Computed values

| formula | space group | system | experimental value | theory | remark | result |
|---|---|---|---|---|---|---|
| beta-SbO<sub>2</sub> | - | - | SbO2 (phase not stated): optical gap = 2.95 eV (UV spectroscopy) | hybrid DFT (HSE06) | - | calculated energy gap 3.41 eV |
| TiNbN2 | Fd-3m | - | - | MACE-MPA-0 (machine-learned potential) | - | polycrystalline shear wave velocity 4.319 km/s; Debye temperature from elastic wave velocities 663.0 K |
| epsilon-FeSi | P2<sub>1</sub>3 | - | smallest direct gap = 0.07 eV (cubic FeSi (B20), single crystal, 7 K, spectroscopic ellipsometry) | DFT (LDA) | doubtful: the gap is so narrow that the bands may be crossed or inverted | calculated minimum direct band gap 0.146 eV |
| wurtzite InN | P63mc | -3% biaxial strain in the (10-10) plane | InN (F-43m): highest zone-centre phonon = 457 cm⁻¹ (film, Raman scattering) | DFT-PBE | without LO-TO splitting | top zone-centre optical mode 560 cm⁻¹ |